With G0W0 from r2SCAN, before the exciton, we obtain for trigonal B2F2O3Sr (P31m, #157) a one-shot GW bandgap before subtracting the exciton binding energy of 10.83 eV.
With r2SCANh, we obtain for Ge2O7Sr2Zn melilite a total magnetic moment per atom of 0.00 μ_B/atom.
Calculations on tetragonal NiO4Te (I41md, #109) with r2SCAN+U yield a maximum altermagnetic spin splitting of 0.56 eV, an average altermagnetic (AM) splitting of opposite-spin bands of 0.114 eV and an E(lowest non-altermagnetic order) − E(lowest altermagnetic order) of 0.4 meV per magnetic atom.
Calculations on monoclinic copper iron fluoride (CuFeF6) (P2/c, #13) with r2SCAN+U yield a ΔH_f of -2.16 eV/atom.
Calculations on monoclinic lithium palladium oxide (LiPdO2) (C2/m, #12) with DFT-r2SCAN yield a maximum local magnetic moment of 0.51 Bohr magnetons, a saturation magnetisation μ_0M_s of 0.00 T and a min(E_non-FM) − E_FM of -5 meV per magnetic atom.
Calculations on AuBe5-type Ni5Zr (F-43m, #216) with DFT-PBEsol (remark: the magnetic order is undecided) yield a total magnetic moment per atom of 0.06 μ_B/atom.
Calculations on tetragonal sodium cadmium selenide (Na2CdSe2) (I-42d, #122) with DFT-HSE06 yield a calculated E_g of 2.18 eV.
Calculations on rhombohedral S3SbTl3 (R3m, #160) with r2SCAN+rVV10 yield an energy relative to competing phases of -8 meV atom⁻¹.
Calculations on Hf5N4S4 (P2/m) with DFT-HSE06 yield a ΔH_f of -1.79 eV/atom.
With DFT-PBE, we obtain for NiAs-type TeTi a ΔH_f of -0.61 eV/atom.
With DFT-r2SCAN, we obtain for orthorhombic lanthanum copper silver hydride (LaCu2Ag3H2) (Cmmm, #65) a volume of 15.0 Å³ per atom.
Calculations on monoclinic AsRu2Si (P21/m, #11) with DFT-r2SCAN yield a volume of 14.2 Å³ per atom.
Calculations on Sr2LuUO6 (P21/c) with r2SCAN+U (remark: the magnetic order is undecided) yield a total magnetic moment per atom of 0.10 μ_B/atom.
Calculations on tetragonal tantalum ruthenium beryllium arsenide (Ta2Ru4BeAs) (P4/mmm, #123) with DFT-r2SCAN yield a ΔH_f of -0.34 eV/atom.
Calculations on orthorhombic manganese titanium oxide (Mn2TiO5) (Cmc21, #36) with r2SCAN+U yield a maximum local magnetic moment of 3.39 Bohr magnetons, a saturation magnetisation μ_0M_s of 1.02 T and a min(E_non-FM) − E_FM of 4 meV per magnetic atom.
Calculations on rhombohedral FOY (R-3m, #166) with DFT-r2SCAN yield a volume of 13.1 Å³ per atom. In the lab, it shows a volume of 13.10 Å³/atom (diffraction).
With DFT-r2SCAN, we obtain for ThNiAl (P-62m) a crystallographic density D_x of 9.10 g/cm³, an energy relative to competing phases of -55 meV atom⁻¹, a cohesive energy of 5.33 eV/atom and a total DOS at the Fermi energy of 0.37 per eV per atom.
Calculations on orthorhombic I2OsS2Ti (Imm2, #44) with r2SCAN+rVV10 yield a total magnetic moment per atom of 0.00 μ_B/atom.
With DFT-r2SCAN, we obtain for tetragonal Ti4ReAl3 intermetallic (I4/mmm, #139) a ΔH_f of -0.41 eV/atom.
Calculations on orthorhombic AsTeTi (Immm, #71) with DFT-PBE yield a modulus of elasticity in shear of 63 GPa and a Young's modulus E of 150 GPa.
With DFT-r2SCAN, we obtain for triclinic GdI5TeZr (P1, #1) a calculated min. direct gap of 1.80 eV.
Calculations on rhombohedral AsHg3IO4 (R3, #146) with HSE06+D3 yield a ΔH_f of -0.67 eV/atom.
With r2SCAN+rVV10, we obtain for Nb2SiTe4 (P21/c) a total magnetic moment per atom of 0.00 μ_B/atom.
With DFT-r2SCAN, we obtain for chalcopyrite BeCN2 (I-42d, #122) a bulk modulus B_0 of 332 GPa.